1. trigonal silicon carbide (SiC) (space group P3m1, no. 156), +0.75% equibiaxial strain in (0001): PBE average volume per atom 11.1 A^3/atom; vs experiment: unstrained SiC (R3m): volume 10.33 Å³/atom (diffraction)
2. Ru2Ge3 (space group I4/mmm): MACE-MPA-0 (machine-learned potential) average volume per atom 14.6 A^3/atom; vs experiment: Ru2Ge3 (Pbcn): volume 15.11 Å³/atom (diffraction)
3. hexagonal LaAuSn (space group P6_3mc, no. 186): PBEsol average volume per atom 25.2 A^3/atom
4. hcp Cd (space group P63/mmc): LDA average volume per atom 20.3 A^3/atom; vs experiment: volume 21.59 Å³/atom (diffraction)
5. cubic NbZn2 (space group Fd-3m, no. 227): PBE average volume per atom 15.1 A^3/atom; vs experiment: NbZn2 (P63/mmc): volume 15.02 Å³/atom (diffraction)
6. tetragonal IrRh (space group P4/mmm, no. 123): BLYP average volume per atom 15.0 A^3/atom
7. tetragonal Na2HgO2 (space group I4/mmm, no. 139), -4.5% equibiaxial strain in (001): PBE+D3 average volume per atom 14.7 A^3/atom; vs experiment: unstrained Na2HgO2 (I4/mmm): volume 15.49 Å³/atom (diffraction)
8. Ti2Cd (space group I4/mmm), +1.6% biaxial strain in the (001) plane: MACE-MPA-0 (machine-learned potential) average volume per atom 18.5 A^3/atom; vs experiment: unstrained Ti2Cd (I4/mmm): volume 18.36 Å³/atom (diffraction)
9. L12 Pt3Cu (space group Pm-3m, no. 221): PBE average volume per atom 14.8 A^3/atom
10. trigonal CaZn2Sb2 (space group P-3m1, no. 164): PET-OMAD-S (machine-learned potential) average volume per atom 24.7 A^3/atom; vs experiment: volume 25.50 Å³/atom (diffraction)
11. Nb2AlC MAX phase: SevenNet-0 (machine-learned potential) average volume per atom 14.8 A^3/atom
12. B2 MgAg (space group Pm-3m): PET-MAD-S 1.6 (machine-learned potential) average volume per atom 18.0 A^3/atom; vs experiment: volume 18.00 Å³/atom (diffraction)
13. O3-sodium cobalt oxide (space group R-3m, no. 166): LDA average volume per atom 8.9 A^3/atom
14. trigonal InAlPAs (space group P3m1, no. 156), +1.5% equibiaxial strain in (0001): PBEsol average volume per atom 24.6 A^3/atom
15. rhombohedral AlBN2 (space group R3m, no. 160), +0.8% equibiaxial strain in (0001): SevenNet-0 (machine-learned potential) average volume per atom 8.3 A^3/atom
16. Hg2TeSe (space group P-4m2): PBE average volume per atom 33.8 A^3/atom